DFT results

Q: What does DD-r²SCANH with spin-orbit coupling give for β-MgMoO4?
A: The theoretical band gap is 6.83 eV.
Experiment gives it a band gap of 4.97 eV (single crystal, optical absorption edge).